Simulation summary

We ran DFT (r2SCAN) on the (0 0 1) surface plane of orthorhombic Ag-In-Bi compound AgInBi in Immm (5.9 Å film) and found that its avg. NN distance rNN is 2.957 Å, its film thickness t from the outermost nuclear positions is 4.101 Å and its shortest interatomic distance is 2.910 Å.

We ran hybrid DFT (HSE06) on the (100) surface of CaCu2As2 in P4/nmm (8.2 Å film) (remark: doubtful: it includes the strain energy of another functional's geometry) and found that its γ_surf is 0.85 J/m².

When the (3 1 1) surface plane of cubic Ra₂Si (radium silicide) in Fm3̄m (9.7 Å film) is calculated with DFT (PBEsol), the density of electronic states g(E) within roughly 0.2 eV on either side of the Fermi level is 0.851 states/eV per atom.

When SrPo (Fm-3m) is measured, the volume is 39.23 Å³/atom (diffraction). We ran DFT (r2SCAN) on rock-salt SrPo and found that its volume per atom is 40.3 Å³/atom.

When a Ge-for-In substitution (GeIn) in orthorhombic Sr-Mg-In compound SrMg₅In₂ in Immm (1 in 6) is calculated with DFT (PBEsol), the density of electronic states g(E) within roughly 0.4 eV on either side of the Fermi level is 0.377 states/eV per atom.

When an O-for-N substitution (ON) in tetragonal LaPdGeN in P4/nmm (1 in 8) is calculated with hybrid DFT (HSE06) (remark: doubtful: it includes the strain energy of another functional's geometry), the substitution energy E_sub is -2.35 eV.

When orthorhombic In₃Ga₄AlAs₈ (indium gallium aluminum arsenide) in Amm2 is calculated with DFT (r2SCAN), the a-axis length is 8.242 Å, the b-axis length is 8.235 Å and the unit-cell edge length c is 11.70 Å.

When neutral antisite Al on the Si sublattice (AlSi) in trigonal RuAl₆Si₂ (ruthenium aluminum silicide) in P31m (27-atom cell, from the pure elements) is calculated with MACE-MPA-0 (machine-learned potential), the defect formation enthalpy ΔHf is 0.29 eV.

When orthorhombic V-Mo compound VMo₂ in Cmcm is calculated with GAM (remark: doubtful: it includes the strain energy of another functional's geometry), the enthalpy of formation is -0.09 eV/atom.

When a neutral Ta-on-Ru antisite in Ta3NbW2Ru2 in Pmm2 (32-atom cell) is calculated with DFT (r2SCAN), the average outward displacement of the defect's nearest neighbors is 0.023 Å and the max. displacement of host atoms is 0.029 Å.

When the (001) surface of ScFe4P2 in P42/mnm (8.8 Å film) is calculated with HISS (remark: doubtful: it includes the strain energy of another functional's geometry), the γ_surf is 1.32 J/m².

We ran MACE-MPA-0 (machine-learned potential) on a Cu-for-Zn substitution (CuZn) (site 1 of 2) in rhombohedral Zn₂GeO₄ in R3̄ (1 in 12) and found that its substitution energy E_sub is 2.50 eV.

We ran r2SCAN+rVV10 on YNiF5 in C2/c (remark: not the ground state; doubtful) and found that its electron effective mass is 3.60 m₀.

When a Se-for-Bi substitution (SeBi) in hexagonal Bi₂Si₃O₉ in P6₃/m (1 in 4) is calculated with vdW-DF-C09, the M_tot per cell is 1 μB and the largest single-site spin moment (m_max) is 0.570 μB.

When a neutral Zn vacancy defect (VZn) (site 1 of 2) in monoclinic Cd₂HgZn₂S₅ (cadmium mercury zinc sulfide) in Cm (30-atom cell) is calculated with r2SCAN+rVV10 (remark: doubtful: the moment doesn't fit the electron count, so bands are partly filled on this k-mesh), the M_tot per cell is 0.709 μB and the largest single-site spin moment (m_max) is 0.088 μB.

We ran PET-MAD-S 1.6 (machine-learned potential) on Sr substituting for Na in KNa2Cu3P2 in R-3m (1 in 8) and found that its substitution energy E_sub is -0.93 eV.

When the (1 0 0) surface plane of tetragonal Ir-Cu compound IrCu in P4/nmm (10.8 Å film) is calculated with DFT (PBEsol), the vacuum work function is 4.92 eV.

We ran MACE-MPA-0 (machine-learned potential) on Ba6SnGeO2 in Fm-3m (remark: doubtful: the cell and its end members may not have kept one structure) and found that its enthalpy of mixing ΔH_mix from the Pm3̄m end members Ba₃SnO and Ba₃GeO is -0.970 meV atom⁻¹.

When tetragonal Hf-W-Ga compound Hf₂WGa₂ in P4/mbm is calculated with SevenNet-l3i5 (machine-learned potential) (remark: without LO-TO splitting), the highest-frequency Γ mode without LO–TO splitting is 282 1/cm.

When Mn4Co8Ga3Al in R-3m is calculated with DFT (r2SCAN), the density of electronic states g(E) within roughly 0.4 eV on either side of the Fermi level is 0.765 states/eV per atom, the spin polarization near the Fermi level is 12.90 % and the largest single-site spin moment (m_max) is 3.013 μB.

When orthorhombic Sc-Ru-Rh compound Sc₄Ru₃Rh in Fmmm is calculated with DFT (r2SCAN), the a-axis length is 6.394 Å, the b-axis length is 6.416 Å, the unit-cell edge length c is 12.79 Å, the D_calc is 7.418 g/cm3, the avg. NN distance rNN is 2.766 Å and the mean Rh–neighbor distance (8 nearest neighbors) is 2.781 Å.

When cubic IrNiSi (iridium nickel silicide) in F4̄3m is calculated with PET-OMat-S (machine-learned potential), the enthalpy of formation is -0.54 eV/atom.

We ran DFT (r2SCAN) on the (001) surface of TiNiAl2 in Cmcm (15.6 Å film) and found that its vacuum work function is 4.06 eV.

We ran DFT (PBEsol) on orthorhombic Ti-Mo-Al compound Ti₂MoAl₃ in Cmmm and found that its density of electronic states g(E) within roughly 0.2 eV on either side of the Fermi level is 0.682 states/eV per atom, its Voigt–Reuss–Hill shear modulus is 73.28 GPa, its E_VRH is 187.1 GPa, its isotropic Poisson ratio (VRH) is 0.277, its longitudinal wave velocity of the polycrystalline aggregate is 6.950 km s⁻¹ and its polycrystalline transverse sound velocity is 3.862 km s⁻¹.